First-principles data

DFT-HSE06 predicts that cubic HfSrF6 in No. 225 has a computed band gap of 9.29 eV. Measurements on AuGa (Pnma) find a volume of 17.14 Å³/atom (diffraction). DFT-PBEsol predicts that AuGa in P63/mmc has a V/N of 18.4 Å3/atom. DFT (LDA) gives monoclinic Pd8NbZr3 in No. 12 a density of states within about 0.4 eV of the Fermi energy of 0.534 states/eV per atom. PET-OMat-S (machine-learned potential) predicts that orthorhombic PtPdTiZrSi2 in No. 24 has a GH of 64.87 GPa, a VRH Young's modulus of 169.1 GPa, an ω_max(Γ) of the simulation cell of 332.8 cm⁻¹, an energy relative to the composition-weighted average of ZrTiPt2Si2 and ZrTiPd2Si2 in their P-4m2 forms of 2.629 meV atom⁻¹, a ν_VRH of 0.304 and an isotropic aggregate VP of 5.486 km/s. DFT (LDA) gives Sc2Se2Te in Immm (at 2 GPa) a V/N of 23.9 Å3/atom. DFT-PBEsol predicts that monoclinic Au2Pt in No. 12 has a lowest zone-center optical phonon frequency (negative if imaginary) of 79.05 cm⁻¹. PET-OMat-S (machine-learned potential) gives rhombohedral Ga7P3As2Sb2 in No. 160 a bulk modulus B of 58 GPa. PET-OMAD-S (machine-learned potential) predicts that tetragonal AuHf in No. 129 has a V/N of 18.8 Å3/atom. MACE-MPA-0 (machine-learned potential) gives tetragonal LaCaBa10 in No. 139 an enthalpy of formation of 0.05 eV atom⁻¹. HISS predicts that tetragonal Al4Co3Ru in No. 123 has a computed band gap of 0.00 eV. When unstrained Ti2N (P42/mnm) is measured, a = 4.945, c = 3.034 Å (database) and the density is 4.91 g/cm³ (X-ray density). DFT-PBEsol predicts that anti-rutile dititanium nitride (-3% (110) biaxial strain) has a lattice parameter along the a axis of 4.869 Å, a unit-cell parameter c of 2.913 Å, a volumetric mass density of 5.284 g/cm^3, an avg. NN distance rNN of 2.013 Å, a smallest first-neighbour distance of titanium of 1.995 Å and a maximum distance from Ti to its first-shell neighbors of 2.080 Å. DFT-HSE06 gives orthorhombic Mo3Ta2Nb in No. 38 (lattice parameters set to NbW2Mo3 values) a computed band gap of 0.00 eV. M06-SX gives tetragonal FeK2GeTe4 in No. 121 (uniaxial strain ∥ [001]: +1%, transverse dimensions constant) (remark: doubtful: the cell isn't fully relaxed) a computed band gap of 1.23 eV. DFT-PBEsol gives orthorhombic Ir2NiCr3Zr6 in No. 65 a V/N of 16.6 Å3/atom. r²SCAN+rVV10 predicts that rhombohedral PdO2 (palladium dioxide) in No. 166 has an average electron effective mass of 0.79 mₑ. DFT-PBEsol gives Ni2AlGa in P4/mmm (on the lattice of Pd2AlGa) a net magnetic moment μ of 0.00 μB per atom. DFT-PBEsol predicts that tetragonal PtMoTiHf in No. 99 (remark: without LO-TO splitting) has an ω_max(Γ) of 285 cm⁻¹. PET-OMAD-S (machine-learned potential) predicts that tetragonal ordered Mg0.5Zn0.5O in No. 123 (under uniaxial strain of +0.5% in the [110] direction) has an energy relative to the unstrained structure of 0.142 meV atom⁻¹ and an axial stress under uniaxial loading (tensile positive) of 0.946 GPa. DFT-r2SCAN predicts that orthorhombic ZnNiLa2 in No. 38 (+3% (001) biaxial strain) has a density of states within about 0.2 eV of the Fermi energy of 0.927 states/eV per atom, an average Fermi velocity of 2.446 10⁵ m/s, an energy relative to the unstrained structure of 8.093 meV atom⁻¹ and an avg. in-plane stress (+ = tension) of 1.647 GPa. DFT-r2SCAN predicts that monoclinic ScZr5C3 in No. 8 has an enthalpy of formation of -0.75 eV atom⁻¹. DFT-r2SCAN predicts that tetragonal HgZnCuBTe4 in No. 82 has an enthalpy of formation of -0.12 eV atom⁻¹. SCAN gives MgSc2HfN4 in P2/m (remark: doubtful: it includes the strain energy of another functional's geometry) an enthalpy of formation of -1.96 eV atom⁻¹. DFT-PBEsol gives orthorhombic InMg2NaSe2S2 in No. 42 a V/N of 26.1 Å3/atom. DFT-PBEsol gives tetragonal AlMg2AgS4 in No. 121 (remark: without LO-TO splitting) an ω_max(Γ) of 429 cm⁻¹.